Computed values

AgInSeS (R3m); HSE; formation energy: -0.45 eV/atom
Cs2InCl5 (P4/mmm), +1% uniaxial strain along [100]; r²SCAN; volume: 36.4 Å³/atom
ZrSiC2 (Pmc2_1); LDA; density of states within about 0.2 eV of the Fermi level: 0.058 states/eV per atom
Mn2Ag2AsS6 (C2/m), spins alternating (001) planes; HSE; largest spin moment on one atom: 3.525 μB
VPtSSe3 (P3m1), on the lattice of TaPtSSe3; r²SCAN; computed band gap: 0.00 eV
Sr2LuBiO6 (C2/m), +0.8% biaxial strain in the (010) plane; r²SCAN; volume: 14.8 Å³/atom
Ge4OF6 (R3); r2SCAN+rVV10; formation energy: -1.99 eV/atom
ordered As2Te1.5S1.5 (Cm); DD-r2SCANH; computed smallest direct gap: 1.252 eV
MnFe5CoGe (P2/m); GGA-PBEsol; volume: 11.1 Å³/atom
wurtzite gallium monoarsenide; MN15; computed smallest direct gap: 2.686 eV [measured: GaAs (zincblende, F-43m): band gap = 1.42 eV (300 K, spectroscopic ellipsometry)]
CsNa2Bi (Pmmn), on the lattice of RbNa2Bi; HSE; computed band gap: 0.57 eV
ZnAl4As4S (R3m), -2.4% biaxial strain in the (0001) plane; TASK; computed band gap: 2.18 eV
S (elemental sulfur) (I4/mmm), at 1 GPa; r2SCAN+D3(BJ); density of states within about 0.2 eV of the Fermi level: 0.305 states/eV per atom; mean Fermi velocity: 9.384 10⁵ m/s
ordered Pb2Bi2Se2.5Te2.5 (Pm), +0.8% biaxial strain in the (001) plane; r2SCAN+rVV10; longest distance from Bi to its first shell of neighbours: 3.295 Å; strain normal to the (001) plane: -0.912 %
RuMo4Ni (P3m1), at 5 GPa; GGA-PBEsol; volume: 14.1 Å³/atom
CaMn3SiGe3O12 (R-3); HSE (remark: not the ground state); density: 5.572 g/cm³; mean distance to the nearest neighbour: 1.923 Å; lattice constant a: 10.27 Å; lattice constant c: 6.294 Å; mean distance from the Mn site to its 4 nearest neighbours: 2.117 Å
Cu6Si (P4/mmm); PET-OMat-S (machine-learned potential); volume: 12.8 Å³/atom
SrNiO2 (Cmcm); GGA-PBEsol; volume: 13.0 Å³/atom [measured: volume = 14.34 Å³/atom (diffraction)]
Si3Ge4 (C2/m), at 2 GPa; GFN1-xTB (tight binding) (remark: doubtful); electron effective mass: 0.32 m_e
ordered GaTe0.5Se0.5 (P-6m2); rSCAN; electron effective mass: 0.13 m_e
La6Co2Pt (P-31m); HISS; computed band gap: 0.00 eV
FeCoAl (I4mm); HSE; density of states within about 0.2 eV of the Fermi level: 0.356 states/eV per atom; spin polarisation near the Fermi level: -37.17 %; largest spin moment on one atom: 2.958 μB
Zr4PSe5 (C2/m), +2.4% biaxial strain in the (001) plane, other dimensions held; LDA; computed band gap: 0.00 eV
TiNbAs (P4/nmm); SCAN+rVV10; formation energy: -0.54 eV/atom